Compound & Symmetry & Functional & Volume [Å³/atom] & lab value \\
\hline
antifluorite Li2Te & Fm-3m & r2SCAN+D3(BJ) & 22.5 & volume 22.93 Å³/atom (diffraction) \\
macedonite (PbTiO3) & - & DFT (PBEsol) & 12.6 & volume 12.67 Å³/atom (158 K, diffraction) \\